First-principles data

According to BEEF-vdW, CsCl-type RuZr has a net magnetic moment μ of 0.00 μB/atom.

At the revTPSS level, columbite calcium metaniobate shows a formation energy per atom of -2.85 eV atom⁻¹. In experiments on it, the formation enthalpy is -2664 kJ/mol (powder, 298.15 K).

According to revPBE+D3, La10OSe14 in I41/acd has a theoretical energy band gap of 1.52 eV.

According to vdW-DF3-opt2, B1 rubidium iodide has a formation energy per atom of -1.53 eV atom⁻¹. In the lab, it shows a formation enthalpy of -81.04 kcal/mol (298 K).

At the r2SCAN+D3 level, baghdadite (ZrCa$_3$Si$_2$O$_9$) shows a theoretical direct gap E$_g$^dir of 5.31 eV.

At the hybrid DFT (HSE06) level, monoclinic Ni$_3$Ta shows a formation energy per atom of -0.30 eV atom⁻¹.

According to r2SCAN+U, gadolinium orthoferrite (GdFeO3) has a modulus of elasticity in shear (isotropic) of 87.8 GPa, an isotropic Young's modulus of 228 GPa, a Poisson coefficient ν in the isotropic approximation of 0.301, a C$_{11}$ of 296 GPa, a C$_{12}$ of 141 GPa and a C$_{13}$ of 145 GPa.

According to MS2, ThSi2-type barium digermanide in I4$_1$/amd has an a of 4.752 Å and a lattice parameter c of 14.633 Å. Experiment gives BaGe2 (I41/amd) a = 4.755, c = 14.731 Å (diffraction).

At the vdW-DF2 level, D03 GaFe$_3$ shows a spin moment of iron of 2.42 μ_B. Measurements on it find an ordered moment of 2.5 μB (for Fe).

According to r2SCANh, zinc-blende boron antimonide has a formation energy per atom of 0.29 eV atom⁻¹.

According to HSE06+D3, BiO(IO3) in Pca21 has an a of 5.582 Å, a cell length b of 10.987 Å and a lattice parameter c of 5.665 Å. Experiment gives BiO(IO3) (Pca21) a = 5.658, b = 11.039, c = 5.748 Å (296 K, diffraction, on the paper's own axes).

According to BLYP, Au$_2$Zr in I4/mmm has a net magnetic moment μ of 0.04 μB/atom.

According to r2SCAN+D3, AuSe (gold monoselenide) in C2/m has a theoretical energy band gap of 0.00 eV. Experimentally, AuSe (C2/m) has a band gap of 0.7 eV (β, bulk).

According to hybrid DFT (HSE06), NaAsS$_2$ in P2$_1$/c has a theoretical direct gap E$_g$^dir of 1.99 eV. When NaAsS2 (P21/c) is measured, the band gap is 2.23 eV.

At the revPBE+D3 level, dimorphite (tetraarsenic trisulfide) in Pnma shows a bulk modulus B$_0$ of 17 GPa. When it is measured, the bulk modulus is 17 GPa (dimorphite, static compression).

According to B3LYP, Cu$_2$CoSnS$_4$ (copper cobalt tin sulphide) in I$\bar{4}$2m has a formation energy per atom of -0.57 eV atom⁻¹.

At the CAM-B3LYP level, perovskite samarium scandium oxide (r²SCAN-relaxed geometry) (remark: 4f levels left out) shows a theoretical energy band gap of 9.46 eV. Measurements on SmScO3 (Pnma) find a band gap of 5.55 eV (film, ellipsometry).

According to DFT (r2SCAN), β-K2SO4-type thallous selenate has a volume of 18.9 Å^3/atom. In the lab, Tl2SeO4 (Pnma) shows a volume of 18.84 Å³/atom (291 K, diffraction).

According to optB88-vdW, BaH2 in Pnma has a volume of 18.2 Å^3/atom. Measurements on BaH2 (Pnma) find a volume of 18.54 Å³/atom (diffraction).

At the r2SCAN+rVV10 level, zinc-blende ZnS shows an a of 5.369 Å. When it is measured, a = 5.41 Å (cubic, 300 K).

At the LAK level, apatite pentacalcium fluoride triphosphate shows an a of 9.382 Å and a lattice parameter c of 6.883 Å. Experimentally, it has a = 9.367, c = 6.884 Å (fluorapatite, synthetic).

At the hybrid DFT (HSE06) level, YCsTe$_3$O$_8$ in R$\bar{3}$ shows a formation energy per atom of -1.71 eV atom⁻¹.

According to revTPSS, zinc-blende mercury(II) selenide in F$\bar{4}$3m has a modulus of elasticity in shear (isotropic) of 12.9 GPa, an isotropic Young's modulus of 35.4 GPa, a Poisson coefficient ν in the isotropic approximation of 0.372, a C$_{11}$ of 54.8 GPa, a C$_{12}$ of 41.5 GPa and a C$_{13}$ of 41.5 GPa. In experiments on it, the shear modulus is 14.8 GPa (isotropic average of measured elastic constants), the Poisson's ratio is 0.361 (isotropic average of measured elastic constants), the C11 is 69 GPa (0 K, 10 MHz ultrasonic pulse-echo) and the C12 is 46.4 GPa (ultrasonic).

At the AM05 level, AlB2-type chromium diboride in P6/mmm shows a modulus of elasticity in shear (isotropic) of 173 GPa, an isotropic Young's modulus of 430 GPa, a Poisson coefficient ν in the isotropic approximation of 0.244, a C$_{11}$ of 534 GPa, a C$_{12}$ of 214 GPa and a C$_{13}$ of 158 GPa. Experiment gives CrB2 (P6/mmm) a shear modulus of 175 GPa (single crystal, 300 K, rectangular parallelepiped resonance), a Young's modulus of 540 GPa, a Poisson's ratio of 0.207 (300 K, Hill average of measured elastic constants), a C11 of 583.7 GPa (single crystal, 300 K, rectangular parallelepiped resonance), a C12 of 117.3 GPa (single crystal, 300 K, rectangular parallelepiped resonance) and a C13 of 119.7 GPa (single crystal, 300 K, rectangular parallelepiped resonance).